crystal & symmetry & case & observed & theory & remark & result \\
\hline
zinc-blende cadmium telluride & - & (110)-plane biaxial strain: +0.5% & unstrained CdTe (sphalerite, F-43m): density = 5.8569 g/cm³ (298 K, X-ray density) & DFT-PBEsol & - & density 5.793 g/cm³; mean distance to the nearest neighbour 2.815 Å; shortest distance from Cd to its first shell of neighbours 2.815 Å; longest distance from Cd to its first shell of neighbours 2.818 Å; strain normal to the (110) plane -0.468 % \\
Pb2TeS & P-4m2 & - & - & PET-OMAD-S (machine-learned potential) & without LO-TO splitting & top optical phonon 184 cm-1 \\
Cd2SbBr & #156 & - & - & DFT (LDA) & - & volume 28 Å³/atom \\
ReSeTe & #164 & - & - & DFT (LDA) & doubtful: it relaxed to a cell whose proportions differ from the given one's by over 8% & density of states within about 0.2 eV of the Fermi level 0.737 states/eV per atom; largest spin moment on one atom 0.000 μB \\
Co2Pt3PdSi3 & #38 & +1.5% [100] uniaxial strain & - & DFT-PBEsol & - & net moment 0.2 μB/atom \\
Ag2AlGaSe4 & #82 & - & - & DFT (LDA) & - & bulk modulus 67 GPa \\
YScAlN3 & #107 & - & - & DFT-PBE & - & density 4.675 g/cm³; mean distance to the nearest neighbour 2.069 Å; lattice constant a 3.268 Å; lattice constant c 13.49 Å; mean distance from the Al site to its 6 nearest neighbours 2.223 Å \\
bcc cobalt & - & - & Co (Im-3m): ordered moment = 1.7 μB (film, for Co) & revPBE & - & density of states within about 0.2 eV of the Fermi level 1.489 states/eV per atom; mean Fermi velocity 3.276 10⁵ m/s; spin polarisation near the Fermi level -79.91 %; largest spin moment on one atom 1.846 μB \\